Calculated properties

Ga3In3N4As2 [Cm] was studied in PET-OMat-S (machine-learned potential), where its average volume per atom equals 17.5 Å³/atom.
W3TaFe8 [P3m1] was studied in EAM (force field), where its average volume per atom equals 12.9 Å³/atom.
Ti2WAl9 [P4/mmm] (-1.6% uniaxial strain along [001]) was studied in EAM (force field), where its average volume per atom equals 16.8 Å³/atom.
Within PBEsol, PbZrO3 [Amm2] is found to have an average volume per atom of 14.5 Å³/atom. In experiments on it, the volume is 14.36 Å³/atom (diffraction).